* chalcopyrite MgSiAs2: HSE06 theoretical smallest direct gap 1.813 eV [experiment: optical gap = 1.83 eV (at an unstated temperature)]
* Sr3PbO4 [Amm2]: GW (G0W0@PBE) theoretical smallest direct gap 2.703 eV
* ScIn2N3 [P3m1], +2% biaxial strain in the (0001) plane: DD-RSH-CAM theoretical smallest direct gap 1.454 eV
* BaAg2HfSe3S [P1]: HSE06 theoretical smallest direct gap 2.215 eV
* rutile SnO2, uniaxial strain ε = +0.8% along [110]: HISS theoretical smallest direct gap 4.335 eV, energy relative to the unstrained cell 0.929 meV/atom, uniaxial stress, positive in tension 3.150 GPa [experiment: unstrained SnO2 (P42/mnm): optical gap = 3.63 eV (powder, diffuse reflectance)]
* TiSiO4 [Cmmm]: WC theoretical smallest direct gap 0.891 eV
* ordered SrS0.25Se0.75 [R-3m]: MN15 theoretical smallest direct gap 4.940 eV
* ordered HfAuIn0.25Ga0.75 [P-43m], 4 GPa: DD-r2SCANH theoretical smallest direct gap 0.861 eV
* BeO [P42/mnm]: HSE06 theoretical smallest direct gap 9.192 eV [experiment: BeO (wurtzite, P63mc): band gap = 10.6 eV]
* tetragonal BaO2: HSEsol theoretical smallest direct gap 3.641 eV
* SiTe2 [I-42d], uniaxial strain ε = -0.8% along [001]: r2SCANh theoretical smallest direct gap 2.280 eV
* CaCuTeF [P4/nmm], -1.5% (001) biaxial strain: LAK theoretical smallest direct gap 2.226 eV
* ordered Cd0.75Hg0.25Te [R3m], uniaxial strain ε = +2.25% along [1-100]: B3PW91 theoretical smallest direct gap 1.060 eV [experiment: Cd0.75Hg0.25Te (alloy, F-43m): optical gap = 1.03 eV (film, electrodeposited, annealed at 300 C, optical absorption)]
* GeSi2 [P-3m1], +1% biaxial strain parallel to (0001), zero out-of-plane strain: evGW@r2SCAN theoretical smallest direct gap 1.834 eV
* Ba2La4SO7 [R3m], +3% (0001) biaxial strain: DD-RSH-CAM theoretical smallest direct gap 5.639 eV
* PCl2Br [P1]: LDA theoretical smallest direct gap 1.763 eV